Simulation summary

According to GGA-PBEsol, AlIn₄NSb₄ (R3m) has a density of states within about 0.2 eV of the Fermi energy of 0.198 states/eV per atom. At the GGA-PBEsol level, Mg3V2O8 (Cmce) (remark: without LO-TO splitting) shows a highest-frequency Γ mode without LO–TO splitting of 910 1/cm. According to r2SCAN+rVV10, CdTlFBr₂ (P2₁/m) (biaxially strained by +0.5% in the (001) plane) has a lattice parameter along the a axis of 7.970 Å, a lattice constant b of 4.061 Å, a c-axis lattice parameter of 8.760 Å, a density of 6.130 g/cm3, an average nearest-neighbor distance ⟨dNN⟩ of 2.508 Å and a minimum distance from Br to its nearest neighbors of 2.721 Å. At the BEEF-vdW level, Zr2AlIn (I4/mmm) shows a density of states within about 0.2 eV of the Fermi energy of 0.728 states/eV per atom and an average Fermi velocity of 4.246 10⁵ m/s. At the HSE level, ordered Mg₀.₅Zn₀.₅Sr (Fm3̄m) shows a calculated bandgap of 0.00 eV. At the LDA level, CdMgSi₂P₄ (I4̄) shows an E_f of -0.30 eV atom⁻¹. At the rigid-ion Morse (force field) level, cubic BaZrO3 (Pm-3m) (+2% uniaxial strain along [001], other dimensions held) shows a strain energy of 6.364 meV/atom and an applied uniaxial stress (σ > 0 for tension) of 6.608 GPa. According to PBEsol+DMFT, SnRu (P2₁3) has a highest long-lived on-site d-electron moment in the paramagnetic (PM) phase of 0.150 μB and a maximum equal-time d-shell moment of 1.460 μB. At the vdW-DF level, Co₃TiSc₂ (P2/m) shows a net magnetic moment μ of 0.18 μB per atom. As measured, unstrained GeO2 (rutile, P42/mnm) has a band gap of 4.6 eV (single crystal, spectroscopic ellipsometry). According to LDA, rutile GeO₂ (applied [001]–[110] shear of +2.25%) has a calculated Eg (direct) of 1.772 eV. According to PBEsol+D3, ordered Mg₀.₅Zn₀.₅S (R3m) (remark: doubtful: it includes the strain energy of another functional's geometry) has an E_f of -1.16 eV atom⁻¹. At the AM05 level, Li₃H₃I₂ClBr₃ (Cm) (biaxially strained by +0.5% in the (001) plane) shows an average volume per atom of 26.8 Å³/atom.